{"formula": "ScFe4Al8", "sg": "I4/mmm", "xc": "GGA-PBE", "volume per atom [Å3/atom]": 14.2}
{"formula": "FrRbI2", "sg": "R-3m", "xc": "r²SCAN+rVV10", "volume per atom [Å3/atom]": 53.9}
{"formula": "LiMn3Fe3P4", "sg": "P-6m2", "xc": "GGA-PBE", "volume per atom [Å3/atom]": 11.8}
{"formula": "K3Cu2O4", "sg": "Cmcm", "xc": "r²SCAN", "volume per atom [Å3/atom]": 16.3}
{"formula": "LiMn2CrO6", "sg": "R3", "xc": "GGA-PBE", "volume per atom [Å3/atom]": 9.4}
{"formula": "K3MnO3I", "sg": "P63/m", "xc": "r²SCAN+rVV10", "volume per atom [Å3/atom]": 23.0}
{"formula": "YbFe4Al8", "sg": "I4/mmm", "xc": "r²SCAN", "volume per atom [Å3/atom]": 14.6}
{"formula": "Ca3Y2Hf3O12", "sg": "P1", "xc": "r²SCAN", "volume per atom [Å3/atom]": 13.1}
{"formula": "Y6PtSb2", "sg": "P-62m", "xc": "r²SCAN", "volume per atom [Å3/atom]": 27.6}
{"formula": "Y6PdI10", "sg": "P-1", "xc": "r²SCAN+rVV10", "volume per atom [Å3/atom]": 36.8}
{"formula": "Ca2CoFeO6", "sg": "P-1", "xc": "HSE", "volume per atom [Å3/atom]": 10.5}
{"formula": "CuHf2N3", "sg": "Cmcm", "xc": "HSE", "volume per atom [Å3/atom]": 13.8}
{"formula": "Rb2MnCl5", "sg": "Cmc21", "xc": "r²SCAN+U", "volume per atom [Å3/atom]": 31.3}
{"formula": "CrFe2B2", "sg": "P4/mbm", "xc": "GGA-PBE", "volume per atom [Å3/atom]": 8.8}
{"formula": "tetragonal hafnium oxide", "xc": "PBE0", "volume per atom [Å3/atom]": 11.1, "experiment": "HfO2 (P21/c): volume = 11.53 Å³/atom (diffraction)"}
{"formula": "GdRhF6", "sg": "R-3", "xc": "r²SCAN", "volume per atom [Å3/atom]": 14.9}
{"formula": "SiBr2F2", "sg": "Fdd2", "xc": "rev-vdW-DF2", "volume per atom [Å3/atom]": 26.4}
{"formula": "Cs2HgTe2", "sg": "C2/m", "xc": "GGA-PBE", "volume per atom [Å3/atom]": 58.3}
{"formula": "TaO2I", "sg": "Cmcm", "xc": "r²SCAN", "volume per atom [Å3/atom]": 19.7}
{"formula": "tetragonal Fe2As", "sg": "P4/nmm", "xc": "GGA-PBE", "volume per atom [Å3/atom]": 12.8, "experiment": "volume = 13.10 Å³/atom (diffraction)"}
{"formula": "BaFeAlSe4", "sg": "P-1", "xc": "r²SCAN+rVV10", "volume per atom [Å3/atom]": 27.3}
{"formula": "CrSnF6", "sg": "P-1", "xc": "r²SCAN", "volume per atom [Å3/atom]": 14.3}
{"formula": "CsI4", "sg": "I4/mmm", "xc": "r²SCAN+rVV10", "volume per atom [Å3/atom]": 51.4}
{"formula": "AgCuB2S4", "sg": "Pc", "xc": "HSEsol", "volume per atom [Å3/atom]": 14.8}
{"formula": "NaCaPd6Ge", "sg": "R3m", "xc": "r²SCAN", "volume per atom [Å3/atom]": 17.6}
{"formula": "CuGeTa4Te4", "sg": "Ibam", "xc": "GGA-PBE", "volume per atom [Å3/atom]": 26.3}
{"formula": "CsBaBr2Cl", "sg": "Pnma", "xc": "GGA-PBE", "volume per atom [Å3/atom]": 41.6}
{"formula": "CuCo3Se4", "sg": "I-42m", "xc": "r²SCAN", "volume per atom [Å3/atom]": 20.6}
{"formula": "AgReN2", "sg": "P63/mmc", "xc": "r²SCAN", "volume per atom [Å3/atom]": 11.7}
{"formula": "RbAgSe", "sg": "Cmcm", "xc": "r²SCAN+rVV10", "volume per atom [Å3/atom]": 31.1}
{"formula": "GdNiSb", "sg": "P63/mmc", "xc": "GGA-PBE", "volume per atom [Å3/atom]": 21.8}
{"formula": "RbTaSe3", "sg": "Cmc21", "xc": "r²SCAN+rVV10", "volume per atom [Å3/atom]": 28.4}